Calculated properties

optB88-vdW run on Hg5S2SeTe2 (I4mm) finished: volume = 26.0 Å³ per atom
DFT-PBEsol run on half-Heusler MgCuSn finished: volume = 19.4 Å³ per atom [observed: volume = 20.09 Å³/atom (diffraction)]
PBE0@PBE run on tetragonal strontium stannate (I4/mcm) finished: calculated band gap = 3.71 eV [observed: SrSnO3 (perovskite, Pnma): optical gap = 4.06 eV]
optB88-vdW run on TiMoN2 (P-6m2) finished: volume = 11.5 Å³ per atom